When orthorhombic WO₃ (Pbcn) is calculated with CHGNet 0.3.0 (machine-learned potential), the lowest optical phonon at the zone centre (negative if imaginary) is 47.54 cm⁻¹.
When MoZn₂Al (P4/mmm) (shear strain of +3% between the [100] and [001] directions) is calculated with DFT (LDA), the lowest optical phonon at the zone centre (negative if imaginary) is 166.4 cm⁻¹.
We ran PET-OMAD-S (machine-learned potential) on ZrNbAs (P4/nmm) and found that its lowest optical phonon at the zone centre (negative if imaginary) is 93.94 cm⁻¹.
We ran DFT (PBEsol) on C16 Zr2Ni (I4/mcm) (+1.5% uniaxial strain along [110]) and found that its lowest optical phonon at the zone centre (negative if imaginary) is 124.5 cm⁻¹.
When PbGe₃C₂ (P3m1) (under 5 GPa) is calculated with DFT (r2SCAN), the lowest optical phonon at the zone centre (negative if imaginary) is 61.18 cm⁻¹.
When InSbS₃ (Cmc2₁) (+2.4% uniaxial deformation along [010]) is calculated with r2SCAN+D3(BJ), the lowest optical phonon at the zone centre (negative if imaginary) is 28.21 cm⁻¹.
When NaLi₂LaP₂ (P3̄m1) is calculated with DFT (PBEsol), the lowest optical phonon at the zone centre (negative if imaginary) is 115.9 cm⁻¹.
When LuAl₂Si₂ (P3̄m1) (biaxially strained by -1.6% in the (0001) plane) is calculated with DFT (r2SCAN), the lowest optical phonon at the zone centre (negative if imaginary) is 157.3 cm⁻¹.
We ran DFT (PBEsol) on Nb₂TiMo (C2/m) and found that its lowest optical phonon at the zone centre (negative if imaginary) is 134.9 cm⁻¹, its electron-phonon coupling constant λ is 1.005 and its electrons' mean free path at 300 K is 2.822 nm. Measurements on Nb2TiMo (alloy, Im-3m) find an electron–phonon coupling constant of 0.55 (by McMillan's formula, McMillan formula from Tc and Debye temperature).
When ZrTe₂ (R3̄m) is calculated with HSE06+D3(BJ), the lowest optical phonon at the zone centre (negative if imaginary) is 104.6 cm⁻¹.
We ran GFN1-xTB (tight binding) on Ga₂Al₂As₃Sb (C2) (biaxially strained by -1% in the (001) plane) and found that its lowest optical phonon at the zone centre (negative if imaginary) is 38.47 cm⁻¹.
We ran DFT (r2SCAN) on rhombohedral KNbO₃ (shear strain of +4.5% between the [112̄0] and [11̄00] directions) and found that its lowest optical phonon at the zone centre (negative if imaginary) is 141.4 cm⁻¹, its mean electronic relative permittivity is 4.886 and its long-wavelength refractive index (mean over directions) is 2.210. Experimentally, unstrained KNbO3 (Amm2) has an electronic permittivity of 4.5 (single crystal, at 1060 nm, square of refractive index at 1.06 um) and a refractive index of 2.3.
We ran hybrid DFT (HSE06) on Pd₃Ag (Pm3̄m) (biaxially strained by -2.25% in the (001) plane) and found that its lowest optical phonon at the zone centre (negative if imaginary) is 133.1 cm⁻¹.
We ran DFT (r2SCAN) on CaCd₂ZnTe₄ (R3m) and found that its lowest optical phonon at the zone centre (negative if imaginary) is 15.24 cm⁻¹.
We ran MACE-MPA-0 (machine-learned potential) on Sc₂ZrAg₃ (P4/mmm) and found that its lowest optical phonon at the zone centre (negative if imaginary) is 70.73 cm⁻¹.
When Ga₂AlAs₃ (P3m1) (biaxially strained by +3.6% in the (0001) plane) is calculated with GFN1-xTB (tight binding), the lowest optical phonon at the zone centre (negative if imaginary) is 33.03 cm⁻¹.
When MgLa₃O (Pm3̄m) is calculated with DFT (r2SCAN), the lowest optical phonon at the zone centre (negative if imaginary) is 75.54 cm⁻¹.
We ran DFT (PBEsol) on delafossite YCuO₂ (R3̄m) (+2% uniaxial deformation along [112̄0]) and found that its lowest optical phonon at the zone centre (negative if imaginary) is 122.3 cm⁻¹, its mean electronic relative permittivity is 5.046 and its long-wavelength refractive index (mean over directions) is 2.246.
When Pt₃Si (Pm3̄m) is calculated with hybrid DFT (HSE06), the lowest optical phonon at the zone centre (negative if imaginary) is -123.4 cm⁻¹.
We ran DFT (r2SCAN) on ScAgO₂ (P6₃/mmc) (under 16 GPa) (remark: doubtful: two programs disagree under PBEsol) and found that its lowest optical phonon at the zone centre (negative if imaginary) is -35.95 cm⁻¹.
We ran hybrid DFT (HSE06) on LaZr₂Ir₂ (I4/mmm) and found that its lowest optical phonon at the zone centre (negative if imaginary) is 73.81 cm⁻¹.
When SrAs₃ (C2/m) is calculated with MACE-MPA-0 (machine-learned potential), the lowest optical phonon at the zone centre (negative if imaginary) is 44.67 cm⁻¹.
We ran DFT (r2SCAN) on Ni₃NCl₂I (Pm) (remark: doubtful) and found that its lowest optical phonon at the zone centre (negative if imaginary) is 63.28 cm⁻¹.
We ran DFT (PBEsol) on MgTi2Cr (P4/mmm) and found that its lowest optical phonon at the zone centre (negative if imaginary) is 117.0 cm⁻¹.